Calculated properties

* PtSi3As2 (P1), Ge_Si (site 1 of 6), 1 out of 18: DFT (r2SCAN) unit cell dimension a 4.992 Å, lattice constant b 5.684 Å, c 8.345 Å, mean dopant-site bond length (CN = 4) 2.424 Å, per-atom volume change ΔV/V0 0.511 %
* beta-V2O5: r2SCAN0 calculated max. energy gap near EF 3.902 eV, calculated E_LUMO − E_HOMO 3.902 eV [lab value: V2O5 (layered bulk V2O5, Pmmn): optical gap = 2.35 eV (optical measurement from earlier literature)]
* WMoSeTe3, neutral V_W in a sheet, simulation box of 36 atoms: HISS (remark: doubtful) ionization energy 5.09 eV
* FePtPdNi (I-4m2): DFT (PBEsol) ΔEf -0.12 eV per atom
* InRhO3 perovskite, (001) face, 7.9 Å thin film: HSE03 (remark: doubtful: it includes the strain energy of another functional's geometry) surface energy γ 1.62 J m-2
* ScSbSe (P4/nmm), (110) face, 8.0 Å thin film: r2SCAN+rVV10 surface energy γ 0.66 J m-2
* MnOF2 (P2_1/c), (010) face, 4.9 Å thin film: hybrid DFT (HSE06) largest atomic spin magnetic moment 4.084 μ_B
* BaRhIrSn2 (P4/nmm), (100) face, 4.6 Å thin film: hybrid DFT (HSE06) calculated band gap 0.00 eV
* Sr3V2O8 (R-3m), Na_Sr (10-fold site), 1 out of 6: DFT (r2SCAN) unit cell dimension a 5.607 Å, c 20.01 Å, mean dopant-site bond length (CN = 10) 2.732 Å, per-atom volume change ΔV/V0 -0.610 %
* hexagonal MgB2, P_B, 1 out of 48: PET-MAD-S 1.6 (machine-learned potential) substitution energy -0.62 eV
* AlB6N4P3 (R3m): DFT (r2SCAN) calculated E_LUMO − E_HOMO 0.071 eV
* LaBiTe (P4/nmm), Se substituting for Te, 1 in 8: hybrid DFT (HSE06) (remark: doubtful: it includes the strain energy of another functional's geometry) substitution energy -0.47 eV